Computed values

KGaSnSe₄ (space group I222, No. 23); optB88-vdW; cell volume per atom 31.1 Å³ per atom
perovskite RbMnF₃ (space group Pm3̄m, No. 221); HSEsol; calculated minimum direct band gap 5.40 eV
Li₂WO₃(TeO₃) (space group P2₁/c, No. 14); MS2; cell volume per atom 12.0 Å³ per atom [experiment: volume 12.21 Å³/atom (293 K, diffraction)]
beta-Ga₂O₃ (space group C2/m, No. 12); B3LYP; static εr 11.2 [experiment: static permittivity 10 (approximate)]